Computed values

Task: estimate the r²SCAN+D4 result for dialuminum trisulfide (space group #167).
Answer: calculated direct band gap 3.214 eV
When Al2S3 (P61) is measured, the band gap is 4.1 eV.

Q: What does GGA-PBEsol give for Pb2CoLi6 (space group #189)?
A: The N(E) within ~0.2 eV of EF is 0.660 states/eV per atom, the spin polarization near the Fermi level is -58.23 % and the maximum spin magnetic moment on a single atom is 1.367 μ_B.

Q: What does optB88-vdW give for TaHf2Y (space group #25) (remark: doubtful: it includes the strain energy of another functional's geometry)?
A: The formation enthalpy is 0.21 eV atom⁻¹.

Q: What does PW91 give for Ag2CoMnO4 (space group I-4m2)?
A: The net magnetic moment μ is 0.81 μ_B/atom.

Q: What does r²SCAN give for ScYLa2O6 (space group #156)?
A: The V/N is 14.3 Å3/atom.

Task: estimate the PBE+D2 result for SbBP2 (space group #164) (remark: doubtful: it includes the strain energy of another functional's geometry).
Answer: formation enthalpy 0.08 eV atom⁻¹

Task: estimate the PET-OMAD-S (machine-learned potential) result for a sheet of Al2SeS (on the lattice of Ga2SeS).
Answer: minimum optical phonon frequency ω_min at the Γ point (imaginary modes negative) 57.00 cm^-1

Task: estimate the GFN1-xTB (tight binding) result for In4P3As (space group Cm) (+1% biaxial strain in the (001) plane).
Answer: V/N 27.2 Å3/atom

Q: What does optB88-vdW give for Ag2TaNbO6 (space group R3)?
A: The effective mass of electrons is 0.89 m₀.

Q: What does GLLB-SC give for GeSi3O8 (space group Pmmm)?
A: The calculated band gap is 6.46 eV.

Task: estimate the GGA-PBEsol result for SnMg7 (space group #187).
Answer: N(E) within ~0.2 eV of EF 0.458 states/eV per atom

Q: What does PET-OMat-S (machine-learned potential) give for ordered In0.25Ga0.75As0.5Sb0.5 (space group #6) (-1% biaxial strain in the (001) plane)?
A: The V/N is 28.1 Å3/atom.

Task: estimate the GFN1-xTB (tight binding) result for GaIn2N3 (space group #164) (+2.25% biaxial strain in the (10-10) plane).
Answer: strain energy 8.215 meV atom⁻¹ and average in-plane stress (tensile positive) 4.319 GPa

Q: What does SevenNet-0 (machine-learned potential) give for Sn2Co3Ag3 (space group #99)?
A: The incompressibility is 92 GPa.

Task: estimate the GGA-PBE result for ordered Ba0.5Sr0.5CuO2 (space group #38).
Answer: d_max from Cu to its first coordination shell 2.035 angstrom

Q: What does HSE06@PBE give for AlGa2N3 (space group #156) (+1.5% biaxial strain in the (0001) plane, other dimensions held)?
A: The calculated direct band gap is 3.258 eV.
Experimentally, AlGa2N3 (alloy, P63mc) has a band gap of 4.09 eV (film, photoluminescence peak).

Task: estimate the r²SCAN result for ordered Cd0.75Zn0.25Se (space group #4) (+0.5% uniaxial strain along [001]).
Answer: lattice parameter a 7.359 angstrom, b-axis length 6.924 angstrom, unit cell dimension c 8.561 angstrom, crystallographic density Dx 5.470 g/cm3, average nearest-neighbour interatomic distance 2.555 angstrom and min. Se–1NN distance 2.457 angstrom

Q: What does PET-OMat-S (machine-learned potential) give for ScLiSTe (space group #25) (-3% biaxial strain in the (001) plane)?
A: The strain energy is 15.68 meV atom⁻¹ and the average in-plane stress (tensile positive) is -3.701 GPa.

Task: estimate the rSCAN result for NiVSi (space group #216).
Answer: V/N 13.5 Å3/atom

Task: estimate the PBEsol+D3(BJ) result for Pb3SiGe4 (space group #156) (remark: doubtful: it includes the strain energy of another functional's geometry).
Answer: formation enthalpy 0.32 eV atom⁻¹

Q: What does r²SCAN give for WRb2Cl6 (space group #225)?
A: The V/N is 27.4 Å3/atom.
As measured, WRb2Cl6 (Fm-3m) has a volume of 27.42 Å³/atom (293 K, diffraction).

Task: estimate the CHGNet 0.3.0 (machine-learned potential) result for CuGe3Te4 (space group #65) (+1.6% uniaxial strain along [001]).
Answer: strain energy 0.412 meV atom⁻¹ and longitudinal stress in uniaxial tension (+) or compression (−) 0.326 GPa

Task: estimate the PBEsol+U result for TaSbO5 (space group #107).
Answer: V/N 18.8 Å3/atom

Task: estimate the mBJ result for ordered WS1.5Te0.5 (space group #44) (+1% uniaxial strain along [100]).
Answer: calculated band gap 0.44 eV